DFT results

[r²SCAN] SrMg2Rh2B (P4/mmm): mean atomic volume = 18.7 Å3/atom
[r²SCAN] LaYMg2 (P4/mmm): mean atomic volume = 29.6 Å3/atom
[r²SCAN] Ti4MnPd15 (P4/mmm): mean atomic volume = 14.8 Å3/atom
[r²SCAN] Sc4MoRu5 (P4/mmm): mean atomic volume = 16.0 Å3/atom
[r²SCAN] Sc2Pt4InSi (Amm2): mean atomic volume = 17.1 Å3/atom
[r2SCAN+rVV10] K2LaSmSe4 (P2/m): mean atomic volume = 30.7 Å3/atom
[r²SCAN] V5Ru4Pt (P4/mmm): mean atomic volume = 13.8 Å3/atom
[r2SCAN+rVV10] Ba2InUS6 (P2_1/c): mean atomic volume = 26.1 Å3/atom
[r²SCAN] IrPd8 (I4/mmm): mean atomic volume = 14.9 Å3/atom
[r²SCAN] CsCrH4 (C2/m): mean atomic volume = 15.5 Å3/atom
[r²SCAN] MgAg9Zn2 (P4/mmm): mean atomic volume = 16.8 Å3/atom
[r2SCAN+rVV10] CaI2·6H2O (P321): mean atomic volume = 11.8 Å3/atom
[r²SCAN] Sr2PtAuGa4 (Amm2): mean atomic volume = 22.0 Å3/atom
[r²SCAN] CaGa2O4 (Pbcm): mean atomic volume = 11.8 Å3/atom; vs measured: CaGa2O4 (P21/c): volume = 13.29 Å³/atom (diffraction)
[r2SCAN+U] Cu3MgFe2O8 (R-3m): mean atomic volume = 10.2 Å3/atom
[r²SCAN] Y12Si5S28 (P1): mean atomic volume = 21.1 Å3/atom